Curie-Weiss temperature: theory against experiment

MnScO3 (P21/c). In the lab it is -100 K (roughly, from the magnetic susceptibility). Calculations give 53 K with r2SCAN+U.

MnGa2S4 (C2/c). In the lab it is -50 K (alpha, monoclinic). Calculations give -77 K with DFT (r2SCAN).

Li2CuW2O8 (P-1). Experiment gives -12 K (roughly, from the susceptibility above 80 K, on a polycrystal). Calculations give -6 K with r2SCAN+U.

layered LiVO2. Experiment gives -1800 K (fit above 500 K transition, paramagnetic phase). Calculations give -177 K with r2SCAN linear response.

LiMnF4 (P21/c). Measurements give -10 K (approximate value, sample not quite pure). Calculations give 8.9 K with r2SCAN+U.

VO2(M). Experiment gives -720 K. Calculations give 107 K with r2SCAN+U+rVV10 fit to orders, 109 K with r2SCAN+U and 295 K with r2SCAN+U fit to orders.

cubic double perovskite NaBa2OsO6. In the lab it is -10 K. Calculations give 216 K with DFT (r2SCAN).

CaCu3Ge4O12 (Im-3). Measurements give 14.2 K (by a Curie–Weiss fit, on a polycrystal). Calculations give 14 K with DFT (r2SCAN).